First-principles data

In experiments on EuIn2As2 (P63/mmc), the band gap is 0.1 eV (doped, infrared interband onset).
Task: estimate the revPBE result for EuIn2As2 [P63/mmc, no. 194].
Answer: computed band gap 0.00 eV

Experimentally, Cu2ZnSiS4 (Pmn21) has a band gap of 2.94 eV (orthorhombic, wurtzite-derived).
Task: estimate the LAK result for Cu2ZnSiS4 [Pmn21] (on the r2SCAN structure).
Answer: computed band gap 2.07 eV

Task: estimate the HSEsol result for La2ZrS5 [Pnma, no. 62].
Answer: computed band gap 1.76 eV

In experiments on CdP4 (P21/c), the band gap is 1.15 eV (monoclinic, polycrystal, thermal gap from electrical measurements, resistivity and Hall constant).
Q: What does r²SCAN give for CdP4 [P21/c, no. 14]?
A: The computed band gap is 0.63 eV.

As measured, PtAs2 (Pa-3) has a band gap of 0.8 eV (polycrystal, thermal gap, approximate, sintered sample, from 700-1000 K data, resistivity vs temperature).
Task: estimate the B3LYP result for PtAs2 [Pa-3] (on the r2SCAN structure).
Answer: computed band gap 0.84 eV

Q: What does r2SCAN+D4 give for pyrite-type OsTe2?
A: The computed band gap is 0.00 eV.

Task: estimate the QSGW with the vertex result for Ba2B6O9(OH)4 [P21, no. 4] (on the r2SCAN structure).
Answer: computed band gap 9.98 eV

Task: estimate the evGW0 result for Pb3Bi(PO4)3 [Cc, no. 9] (on the r2SCAN structure).
Answer: computed band gap 6.27 eV

Experiment gives Zn2P2S6 (C2/m) a band gap of 3.3 eV (optical absorption).
Task: estimate the HISS result for Zn2P2S6 [C2/m] (on the r2SCAN+rVV10 structure).
Answer: computed band gap 3.77 eV

Task: estimate the HSE06, corrected for spin-orbit coupling result for WCl4 [C2/m, no. 12].
Answer: computed band gap 1.40 eV

Task: estimate the r2SCAN0 result for Cs2Sb [Pnma] (on the r2SCAN+rVV10 structure).
Answer: computed band gap 1.65 eV

Q: What does HSE06+D3 give for magnesite (MgCO3)?
A: The computed band gap is 7.23 eV.

Q: What does HSEsol give for RbBO2 [R-3c, no. 167]?
A: The computed band gap is 5.66 eV.

Measurements on CuGeO3 (Pmma) find an optical gap of 3.5 eV (roughly, at an unstated temperature, from the absorption edge).
Q: What does r2SCAN0 give for orthorhombic CuGeO3 [Pmma, no. 51]?
A: The computed band gap is 5.33 eV.

As measured, NaNbO3 (Pbcm) has a band gap of 3.26 eV.
Q: What does B3LYP give for P-phase NaNbO3 [Pbcm, no. 57] (on the r2SCAN structure)?
A: The computed band gap is 4.23 eV.

Task: estimate the PBE0 result for calcite-type VBO3 [R-3c, no. 167].
Answer: computed band gap 3.61 eV